{"formula": "Ba2Ag4Sn3P", "sg": "P-4m2", "xc": "r²SCAN", "atomic volume [Å³ per atom]": 25.8}
{"formula": "WSSe", "sg": "P-6m2", "case": "P-6m2 order with 7% unlike pairs", "xc": "GFN1-xTB (tight binding)", "remark": "doubtful: it relaxed to a cell whose proportions differ from the given one's by over 8%", "atomic volume [Å³ per atom]": 17.8}
{"formula": "B20 manganese silicide", "case": "-0.5% isotropic strain within the (110) plane", "xc": "GGA-PBEsol", "atomic volume [Å³ per atom]": 11.2, "experimental value": "unstrained MnSi (P213): volume 11.82 Å³/atom (diffraction)"}
{"formula": "Al7P6Sb", "sg": "Cm", "case": "1 GPa", "xc": "GGA-PBEsol", "atomic volume [Å³ per atom]": 21.3}
{"formula": "V3Cr5", "sg": "P4/mmm", "xc": "GGA-PBEsol", "atomic volume [Å³ per atom]": 11.8}
{"formula": "Sc3S2", "sg": "R-3m", "case": "-3% isotropic strain within the (10-10) plane", "xc": "PET-OMAD-S (machine-learned potential)", "atomic volume [Å³ per atom]": 18.2}
{"formula": "Ti3Sn", "sg": "Pm-3m", "case": "+1.2% isotropic strain within the (110) plane", "xc": "rev-vdW-DF2", "atomic volume [Å³ per atom]": 17.9}
{"formula": "In2Al2SeS3", "sg": "Cm", "case": "Cm order with 40% unlike pairs", "xc": "r²SCAN", "atomic volume [Å³ per atom]": 26.7}
{"formula": "SnZrVS6", "sg": "P3m1", "xc": "rev-vdW-DF2", "atomic volume [Å³ per atom]": 20.9}
{"formula": "MoSe2 (molybdenum(IV) selenide)", "sg": "P-6m2", "case": "1.5 GPa", "xc": "rev-vdW-DF2", "atomic volume [Å³ per atom]": 21.6}
{"formula": "orthorhombic plumbous oxide", "xc": "optB88-vdW", "atomic volume [Å³ per atom]": 19.9, "experimental value": "volume 19.22 Å³/atom (diffraction)"}
{"formula": "Ni2AuCu6Sn3", "sg": "Imm2", "case": "at 20 GPa", "xc": "GGA-PBEsol", "atomic volume [Å³ per atom]": 12.6}
{"formula": "CdIn2GeAs4", "sg": "I-42m", "xc": "MACE-MPA-0 (machine-learned potential)", "atomic volume [Å³ per atom]": 28.1}
{"formula": "Ga4SbSe3", "sg": "I4/mmm", "xc": "r²SCAN", "atomic volume [Å³ per atom]": 21.3}
{"formula": "γ-Ge3N4", "sg": "Fd-3m", "case": "-2.4% biaxial strain in the (110) plane", "xc": "BLYP+D3(BJ)", "atomic volume [Å³ per atom]": 10.1}
{"formula": "Mg4Au3Al", "sg": "R-3m", "xc": "r²SCAN", "atomic volume [Å³ per atom]": 17.7}
{"formula": "BeK2SiTeSe3", "sg": "P1", "xc": "GGA-PBEsol", "atomic volume [Å³ per atom]": 27.2}
{"formula": "NiGa3", "sg": "P4_2/mnm", "xc": "SOGGA", "atomic volume [Å³ per atom]": 15.5}
{"formula": "Sr4In2C", "sg": "I4_1/amd", "xc": "GGA-PBEsol", "atomic volume [Å³ per atom]": 30.9}
{"formula": "ThTeF2", "sg": "Pmmn", "xc": "SevenNet-0 (machine-learned potential)", "atomic volume [Å³ per atom]": 19.8}
{"formula": "Mg3Se2Te", "sg": "P3m1", "xc": "LDA", "atomic volume [Å³ per atom]": 28.0}
{"formula": "HfZrTiN2", "sg": "Cm", "xc": "MACE-MPA-0 (machine-learned potential)", "atomic volume [Å³ per atom]": 13.4}
{"formula": "C10H2F4O2S", "sg": "P-1", "xc": "HSE06+D3", "atomic volume [Å³ per atom]": 12.1, "experimental value": "volume 11.88 Å³/atom (120 K, diffraction)"}
{"formula": "Hf2Ti2SnS10", "sg": "C2/m", "case": "at 4 GPa", "xc": "rev-vdW-DF2", "atomic volume [Å³ per atom]": 19.3}
{"formula": "SiC (carborundum)", "sg": "P3m1", "case": "+1% uniaxial deformation along [1-100]", "xc": "GFN1-xTB (tight binding)", "atomic volume [Å³ per atom]": 11.4, "experimental value": "unstrained SiC (24-layer polytype, R3m): volume 10.37 Å³/atom (diffraction)"}
{"formula": "Ni3Ti-type HfPd3", "xc": "MACE-MPA-0 (machine-learned potential)", "atomic volume [Å³ per atom]": 16.2, "experimental value": "volume 15.57 Å³/atom (diffraction)"}
{"formula": "Y8Pd", "sg": "P-62m", "xc": "SevenNet-l3i5 (machine-learned potential)", "atomic volume [Å³ per atom]": 30.5}
{"formula": "L12 YAl3", "sg": "Pm-3m", "xc": "LDA", "atomic volume [Å³ per atom]": 18.3}
{"formula": "Hg3SSe2", "sg": "P3m1", "case": "+1% uniaxial strain along [0001]", "xc": "r²SCAN", "atomic volume [Å³ per atom]": 28.6}
{"formula": "Ni2Pd2Sn3", "sg": "Amm2", "xc": "GGA-PBEsol", "atomic volume [Å³ per atom]": 17.4}
{"formula": "Co4CuPt3", "sg": "Cm", "xc": "GGA-PBEsol", "atomic volume [Å³ per atom]": 12.5}
{"formula": "ordered ZrAl1.5Ga0.5", "sg": "Fmmm", "xc": "GGA-PBEsol", "atomic volume [Å³ per atom]": 17.5}